First-principles data

Within MACE-MPA-0 (machine-learned potential), ZnHg$_{3}$Se$_{3}$Te in Pm is found to have a volume of 30.5 A^3/atom.
AlPt$_{7}$ in Fm$\bar{3}$m (+3% uniaxial strain along [111]) was studied in r2SCAN, where its volume equals 15.2 A^3/atom.
Ru$_{3}$Ti$_{2}$Zr$_{2}$N$_{7}$ in R3m (-0.5% biaxial strain in the (0001) plane) was studied in r2SCAN, where its a-axis length equals 3.171 Å, its unit cell dimension c equals 49.72 Å, its density ρ equals 7.818 g/cm^3, its mean nearest-neighbour distance equals 2.117 Å, its smallest first-neighbour distance of titanium equals 2.023 Å and its maximum first-shell bond length around titanium equals 2.293 Å.
S in I4/mmm (at 1 GPa) was studied in r²SCAN+D3(BJ), where its relative volume variation equals -3.558 %.
Within r2SCAN, Pb$_{7}$S$_{6}$Se in R$\bar{3}$ (remark: doubtful) is found to have an electron effective mass m* of 0.17 m_e.
inverse perovskite InLa$_{3}$N (+1.5% biaxial strain in the (001) plane) was studied in PET-OMat-S (machine-learned potential), where its strain energy equals 4.979 meV atom⁻¹ and its average in-plane stress (tensile positive) equals 1.907 GPa.
CuSO$_{4}$ in C2/c was studied in r2SCAN, where its strong optical absorption onset E$_{onset}$ at 10 μm⁻¹ equals 2.326 eV, its power reflection coefficient at 589 nm equals 13.43 %, its n at 589 nm equals 2.139, its imaginary part of the refractive index at 589 nm equals 0.173, its n at 193 nm equals 1.660 and its imaginary part of the refractive index at 193 nm equals 0.098. Measurements on CuSO4 (Pnma) find a refractive index of 1.733 (at 589 nm, 298 K).
Within LDA, C$_{26}$H$_{12}$Br$_{4}$GaS$_{14}$ in P2$_{1}$/m (-0.8% biaxial strain in the (001) plane) is found to have a density of states within about 0.4 eV of the Fermi energy of 0.054 states/eV per atom.
Within r2SCAN, F6 Na1 Rh1 in R-3, No. 148 is found to have a unit cell dimension c of 14.66 Å, a mean nearest-neighbour distance of 1.921 Å, a smallest first-neighbour distance of sodium of 2.266 Å and a maximum first-shell bond length around sodium of 2.266 Å. Experimentally, F6 Na1 Rh1 (R-3) has a = 5.24, c = 14.62 Å (powder XRD).
Al$_{2}$Mg$_{3}$P$_{4}$ in C2/c (at 6 GPa) was studied in HSE06, where its theoretical E$_{gap}$ equals 1.82 eV.
Within r2SCAN, ScCsH2P2O8 in P21/c, No. 14 (remark: without LO-TO splitting) is found to have a top zone-centre optical mode of 3616 cm-1.
WMoSi$_{4}$ in P4/nmm (+2% biaxial strain in the (001) plane) was studied in HSE06, where its density of states within about 0.4 eV of the Fermi energy equals 0.054 states/eV per atom.
Within HSE06, Os$_{2}$PO$_{5}$ in I4$_{1}$/amd is found to have a density of states within about 0.4 eV of the Fermi energy of 0.042 states/eV per atom.
Within SevenNet-0 (machine-learned potential), Ga$_{2}$In$_{3}$N$_{3}$Sb$_{2}$ in Imm2 is found to have a lowest optical phonon frequency at Γ (imaginary shown as negative) of 11.93 cm-1.
LN-type TiZnO$_{3}$ (+3.6% uniaxial strain along [0001]) was studied in PBEsol, where its volume equals 10.4 A^3/atom.
gamma-MnS in P6$_{3}$mc (at 1 GPa) was studied in mBEEF (remark: not the ground state), where its volume equals 22.3 A^3/atom. In the lab, MnS (F-43m) at ambient pressure shows a volume of 21.95 Å³/atom (diffraction).